Calculated properties

CsLu$_{2}$Cu$_{3}$Se$_{5}$ (Cmcm)
functional: r2SCAN meta-GGA
atomic volume: 23.1 A^3/atom
observed: volume = 23.17 Å³/atom (diffraction)